Calculated properties

Bi2BrClO2, free-standing 2D crystal, +2% equibiaxial in-plane strain / HSE06 / calculated minimum direct band gap 3.850 eV
Ir2CoNiAl4 in P4mm / HSE06 / speed of sound (shear waves, polycrystal) 3.600 km s⁻¹ / Debye temperature from elastic wave velocities 510.4 K
Heusler Co2FeGe in Fm-3m / revTPSS / average volume per atom 11.4 Å3/atom
CoGe4La2Pt3 in P-4m2, ferromagnetic (110) planes stacked antiferromagnetically / PBEsol / magnetic moment per atom 0.00 μB per atom
θ-dinickel silicide in P63/mmc / r2SCAN / DOS near EF (about ±0.2 eV) 0.549 states/eV per atom
CuAg2Se in C2/m / HSE06 / calculated bandgap energy 0.00 eV
Cd3Cr in Pm-3m / r2SCAN (remark: not the ground state) / C12 58.59 GPa / C44 33.31 GPa / largest atomic spin magnetic moment 3.998 μ_B / polycrystalline Poisson's ratio ν (Hill average) 0.344 / isotropic aggregate VP 3.508 km s⁻¹ / speed of sound (shear waves, polycrystal) 1.711 km s⁻¹
Hg5S2Te4Zn in P3m1, keeping the Cd5ZnS2Te4 lattice / PBEsol / incompressibility 51 GPa
Mg3Nb2S8 in C2/m / r2SCAN / calculated minimum direct band gap 2.048 eV
Ag8In in I4/mmm / BEEF-vdW / enthalpy of formation -0.01 eV/atom
F6PaRb in Cmme, P = 5 GPa / PBE0 / calculated bandgap energy 7.20 eV
Hg2SeTe3Zn2 in P-4m2 / GW (G₀W₀@HSE06) / calculated bandgap energy 0.77 eV
LiO6Pb2Ru in R3 / LDA / magnetic moment per atom 0.00 μB per atom
IrS2 in R-3m / r2SCAN+D3(BJ) / average volume per atom 18.6 Å3/atom; vs measured: IrS2 (Pnma): volume = 16.54 Å³/atom (diffraction)
AgLaPd4 in F-43m / HSE06 / min. optical phonon freq. at Γ (imag. as negative) 56.09 1/cm
FeNi3Y4 in I4/mmm / SevenNet-l3i5 (machine-learned potential) / enthalpy of formation -0.24 eV/atom
BaSrSbI in R3m / PBEsol / calculated bandgap energy 0.95 eV
CrFrSe2 in R-3m / HSE06 / calculated bandgap energy 1.47 eV
Pd2SbSc in Fm-3m / GW (G₀W₀@PBEsol) / calculated bandgap energy 0.00 eV
BaGeIn4Si2 in P4/mmm, keeping the BaMg4GeSi2 lattice / PBEsol / average nearest-neighbor distance ⟨dNN⟩ 2.727 angstrom / average of the 4 shortest interatomic distances from the In site 2.780 angstrom
MnNPb2Sb in P4/mmm / vdW-DF-C09 (remark: not the ground state) / magnetic moment per atom 0.79 μB per atom
15R-silicon carbide, uniaxially strained by +1.6% along [1-100], zero transverse strain / GFN1-xTB (tight binding) / orientationally averaged effective hole mass (harmonic average) 1.064 m_0 / energy difference ΔE with respect to the unstrained lattice 3.527 meV per atom / uniaxial stress (tension positive) 6.190 GPa; vs measured: unstrained SiC (4H, P63mc): hole mass = 1 m_e (density-of-states)
CaScCuS3 in Cmcm / HSE06 / calculated bandgap energy 1.90 eV
BiSbO2Se in Cmmm, -1.5% biaxial strain in the (001) plane / mBJ / calculated minimum direct band gap 1.313 eV